DFT results

HfO₈Sn₃ [C222], (001) in-plane biaxial strain of -2.25% by mBJ -> calculated smallest direct gap 4.569 eV
cubic perovskite NbO₃Sr [Pm3̄m], (001) in-plane biaxial strain of +2.4%, no out-of-plane cell relaxation by DFT-PBEsol (remark: doubtful) -> energy relative to the unstrained cell 19.75 meV/atom
ordered Sn₀.₂Si₀.₈C [P3m1], (0001) in-plane biaxial strain of -3.6% by GFN1-xTB (tight binding) -> calculated smallest direct gap 2.502 eV
KMoS₂ [P1̄], -2% [100] uniaxial strain by DFT-PBE -> energy relative to the unstrained cell 3.295 meV/atom, uniaxial stress, positive in tension -2.678 GPa
smithsonite (CO₃Zn) [R3̄c] by DFT (LDA) -> calculated smallest direct gap 4.643 eV
Bi₂CaMg₂ [P3̄m1] by PBE+D3(BJ) -> bulk modulus 40 GPa [expt.: bulk modulus = 36 GPa (resonant ultrasound spectroscopy)]
B₄Fe₇Pd [Amm2], under 2.5 GPa pressure by DFT-PBE -> net moment 1.13 μB per atom
ordered Mg₀.₂Zn₀.₈O [P6₃mc] by DFT-r2SCAN -> density 5.122 g/cm³, mean distance to the nearest neighbour 1.972 Å, lattice constant a 3.250 Å, lattice constant c 25.94 Å
CoFe [R3̄m] by r2SCAN+rVV10 -> density of states within about 0.2 eV of the Fermi level 0.790 states/eV per atom, mean Fermi velocity 3.486 10⁵ m/s, spin polarisation near the Fermi level -67.22 %, largest spin moment on one atom 2.862 μB [expt.: Fe0.5Co0.5 (alloy): ordered moment = 2.9 μB (for Fe, neutron diffraction)]
ordered Sc₀.₅Al₀.₅N [P3m1], under 15 GPa pressure by DFT-PBE -> mean electron mass 0.51 electron masses
GaAlO3 [R32] by PBE+SOC -> volume 9.4 Å³ per atom
Ge5SiN8 [R-3m] by PET-OMat-S (machine-learned potential) -> bulk modulus 214 GPa
Al₄NiRu [R3̄m], at the lattice parameters of RuNiSi₄ by SCAN -> calculated band gap 0.00 eV
kappa-AlCFe₃ by DFT-PBEsol -> density 6.814 g/cm³
CNNbTa [P4/mmm], (100) in-plane biaxial strain of +1.2% by DFT-PBEsol -> density of states within about 0.2 eV of the Fermi level 0.394 states/eV per atom, mean Fermi velocity 8.469 10⁵ m/s, energy relative to the unstrained cell 5.800 meV/atom, mean in-plane stress, positive in tension 7.457 GPa
ordered Sc₀.₅In₀.₅N [P4/mmm], under 6 GPa pressure by r2SCANh -> calculated band gap 1.71 eV
ordered Ge₀.₂₅Si₀.₇₅ [P2/m], (001) in-plane biaxial strain of +2.4%, no out-of-plane cell relaxation by DFT-r2SCAN (remark: without LO-TO splitting) -> top optical phonon 484 cm⁻¹ [expt.: Ge0.25Si0.75 (diamond-type random alloy, Fd-3m): highest zone-centre phonon = 502 cm⁻¹ (film, 300 K, Raman scattering)]
delta′-NNb [P6₃/mmc] by AM05 -> density of states within about 0.2 eV of the Fermi level 0.316 states/eV per atom, mean Fermi velocity 4.124 10⁵ m/s
ordered Mg₀.₂Hg₀.₄Zn₀.₄O [C2/m] by DFT-PBEsol (remark: doubtful: it includes the strain energy of another functional's geometry) -> energy of formation -1.08 eV per atom
rhombohedral Bi₂Se₃ by PBE+D3(BJ) -> volume 28.2 Å³ per atom [expt.: volume = 28.38 Å³/atom (diffraction)]
CaCo₇Tm [R3̄m] by DFT-PBE -> volume 14.3 Å³ per atom
AlBN₂ [C2] by DFT-PBEsol -> calculated smallest direct gap 2.610 eV
Br₃Ir, 2D sheet by DFT-PBEsol -> lowest optical phonon at the zone centre (negative if imaginary) 76.76 cm⁻¹
Bi₂Te₃ [R3̄m] by DFT (LDA) -> lowest optical phonon at the zone centre (negative if imaginary) 46.67 cm⁻¹
FeSi-type OsSi, (111) in-plane biaxial strain of -2% by MACE-MPA-0 (machine-learned potential) -> volume 13.0 Å³ per atom [expt.: unstrained OsSi (P213): volume = 13.22 Å³/atom (diffraction)]
ordered Hf₀.₂₅Zr₀.₇₅O₂ [P1], (001) in-plane biaxial strain of -3% by DFT-PBE -> energy relative to the unstrained cell 26.37 meV/atom, mean in-plane stress, positive in tension -11.74 GPa
ordered NiGe₀.₂₅Si₀.₇₅ [R3], applied [112̄0]–[0001] shear of +3.6% by DFT-PBE -> density of states within about 0.2 eV of the Fermi level 0.352 states/eV per atom
BiLi₂S₄Sc [C2/m] by GW (G0W0 from PBE) -> calculated band gap 2.65 eV
AgInO [Cmme], under 9 GPa pressure by DFT-PBEsol -> volume 15.8 Å³ per atom
α-Al₂O₃ [R3̄c] by GW (G0W0 from PBE) -> calculated band gap 8.84 eV [expt.: band gap = 8.8 eV (α, 300 K)]
beta-NaS [P6₃/mmc], +1% [0001] uniaxial strain by PBE+D4 -> energy relative to the unstrained cell 0.327 meV/atom, uniaxial stress, positive in tension 0.479 GPa
AlGaN₃Sc [Imm2] by RPBE -> volume 10.2 Å³ per atom